First-principles data

We ran r2SCAN on hexagonal Mo2GaC (space group P-6m2) and found that its volume per atom is 13 Å³ per atom.
When rhombohedral Ag6As2O6SeS (space group R3) is calculated with PBEsol, the volume per atom is 17 Å³ per atom.
We ran HSE06 on tetragonal Zn2SSe (space group I-42d) and found that its volume per atom is 21 Å³ per atom.
We ran MACE-MPA-0 (machine-learned potential) on tetragonal Nb7Au (space group P4/mmm) (at 8 GPa) and found that its volume per atom is 17 Å³ per atom.
We ran WC on cubic ReSSe (space group F-43m) and found that its volume per atom is 19 Å³ per atom.
When monoclinic In3GaP3As (space group Pm) (-1.5% equibiaxial strain in (001)) is calculated with LDA, the volume per atom is 24 Å³ per atom.
We ran HSE12 on orthorhombic Ta4NbMo2 (space group Cmmm) and found that its volume per atom is 18 Å³ per atom.
When VTl2F4 (space group I4/mmm) (+1.6% biaxial strain in the (001) plane) is calculated with r2SCAN, the volume per atom is 17 Å³ per atom.
We ran HSE06 on tetragonal ZrVSb (space group I4/mmm) and found that its volume per atom is 19 Å³ per atom.
We ran LDA on tetragonal PtNi2Al3 (space group P4/mmm) and found that its volume per atom is 12 Å³ per atom.
When cubic Fe2NiSi (space group F-43m) is calculated with r2SCAN+rVV10, the volume per atom is 11 Å³ per atom.
We ran HSE06 on La2PtCuZn4 (space group Amm2) and found that its volume per atom is 20 Å³ per atom.
When monoclinic Ca2Sn3O8 (space group C2/m) (-2% uniaxial deformation along [010]) is calculated with optB88-vdW, the volume per atom is 14 Å³ per atom.
We ran GFN1-xTB (tight binding) on hexagonal TiRu7 (space group P-6m2) and found that its volume per atom is 14 Å³ per atom.
When orthorhombic SbGa2NAs2 (space group Imm2) is calculated with PET-MAD-S 1.6 (machine-learned potential) (remark: doubtful: it relaxed to a cell whose proportions differ from the given one's by over 8%), the volume per atom is 21 Å³ per atom.
When tetragonal RhAg4 (space group I4/m) (+2.4% uniaxial deformation along [001]) is calculated with BLYP, the volume per atom is 18 Å³ per atom.
We ran vdW-DF3-opt1 on hexagonal NaSe (space group P6_3/mmc) and found that its volume per atom is 25 Å³ per atom.
When Cd3Al3Sb3SO2 (space group Cm) is calculated with r2SCAN, the volume per atom is 24 Å³ per atom.
We ran r2SCAN on Sc3InN4 (space group I4/mmm) (+2% uniaxial strain along [001]) and found that its volume per atom is 12 Å³ per atom.
When monoclinic Ta2CrMn2Co (space group C2/m) is calculated with SevenNet-0 (machine-learned potential), the volume per atom is 13 Å³ per atom.
We ran r2SCAN on 2H-AgInO2 (space group P6_3/mmc) and found that its volume per atom is 15 Å³ per atom. As measured, AgInO2 (R-3m) has a volume of 14.63 Å³/atom (diffraction).
When rhombohedral LaBiSc2O6 (space group R3) is calculated with r2SCAN, the volume per atom is 14 Å³ per atom.
We ran rev-vdW-DF2 on SrHfF6 (space group Fm-3m) (started as Fm-3m) and found that its volume per atom is 22 Å³ per atom. Experimentally, SrHfF6 (P21/c) has a volume of 15.94 Å³/atom (293 K, diffraction).
When orthorhombic Sc2Pd2AgAu (space group Amm2) is calculated with PET-MAD-S 1.6 (machine-learned potential), the volume per atom is 18 Å³ per atom.
When rhombohedral In2PSb (space group R3m) is calculated with HISS+SOC, the volume per atom is 30 Å³ per atom.
We ran SevenNet-0 (machine-learned potential) on KHO (space group P21) and found that its volume per atom is 14 Å³ per atom. Measurements on KHO (P21/c) find a volume of 14.04 Å³/atom (diffraction).
We ran r2SCAN on orthorhombic In4AlP4As (space group Imm2) and found that its volume per atom is 25 Å³ per atom.
When orthorhombic Mo3Rh5 (space group Amm2) is calculated with HSE12, the volume per atom is 14 Å³ per atom.
When TaVW2 (space group P2/m) is calculated with PBEsol, the volume per atom is 15 Å³ per atom.
We ran r2SCAN on rhombohedral TlErTe2 (space group R-3m) (remark: not the ground state; doubtful: the cell isn't fully relaxed) and found that its volume per atom is 34 Å³ per atom.
When orthorhombic Y2Pt2Sn (space group Immm) is calculated with AM05, the volume per atom is 21 Å³ per atom.
When Li2AlBSe4 (space group I-4) is calculated with PBEsol, the volume per atom is 20 Å³ per atom.